Computed values

When monoclinic TeSePtS6 [No. 8] is calculated with r2SCAN+D3(BJ), the D_calc is 4.955 g/cm3, the average nearest-neighbour interatomic distance is 2.437 Å, the unit-cell edge length a is 11.69 Å, the lattice constant b is 3.589 Å, the unit cell dimension c is 10.45 Å and the β (conventional cell) is 114.8 degrees.

We ran r2SCAN on orthorhombic Ga5As4P [No. 44] and found that its D_calc is 5.077 g/cm3, its average nearest-neighbour interatomic distance is 2.417 Å, its unit-cell edge length a is 3.979 Å, its lattice constant b is 19.88 Å, its unit cell dimension c is 5.618 Å and its mean P-site bond distance (CN = 4) is 2.382 Å.

When ZrTi3S7Se [P3m1] is calculated with r2SCAN+rVV10, the D_calc is 3.627 g/cm3, the average nearest-neighbour interatomic distance is 2.469 Å, the unit-cell edge length a is 3.499 Å, the unit cell dimension c is 23.24 Å and the mean Ti-site bond distance (CN = 6) is 2.458 Å.

We ran r2SCAN on tetragonal TaGaCo2 [No. 139] and found that its D_calc is 11.85 g/cm3, its average nearest-neighbour interatomic distance is 2.560 Å, its average bond length from Co to its 12 closest atoms is 2.692 Å and its average bond length from Ga to its 12 closest atoms is 2.692 Å.

When monoclinic BaN2 [No. 15] is calculated with r2SCAN, the D_calc is 4.957 g/cm3, the average nearest-neighbour interatomic distance is 1.694 Å, the unit-cell edge length a is 7.143 Å, the lattice constant b is 4.407 Å, the unit cell dimension c is 7.280 Å and the β (conventional cell) is 104.9 degrees. Experiment gives BaN2 (C2/c) a = 7.175, b = 4.396, c = 7.239 Å (powder neutron diffraction, on the paper's own axes).

When monoclinic TaTiMo2 [No. 12] is calculated with r2SCAN, the D_calc is 10.72 g/cm3, the average nearest-neighbour interatomic distance is 2.710 Å, the unit-cell edge length a is 5.657 Å, the lattice constant b is 8.757 Å, the unit cell dimension c is 2.820 Å and the β (conventional cell) is 111.1 degrees.

When orthorhombic ZnHg5Te6 [No. 23] is calculated with r2SCAN, the D_calc is 8.226 g/cm3, the average nearest-neighbour interatomic distance is 2.740 Å, the unit-cell edge length a is 4.662 Å, the lattice constant b is 7.739 Å, the unit cell dimension c is 20.52 Å and the average bond length from Zn to its 4 closest atoms is 2.684 Å.

We ran r2SCAN on orthorhombic KHO [No. 36] and found that its D_calc is 2.286 g/cm3, its average nearest-neighbour interatomic distance is 1.538 Å, its unit-cell edge length a is 3.923 Å, its lattice constant b is 10.48 Å, its unit cell dimension c is 3.966 Å and its mean K-site bond distance (CN = 11) is 2.837 Å. Experimentally, KHO (P21/m) has a density of 2.06 g/cm³ (298 K).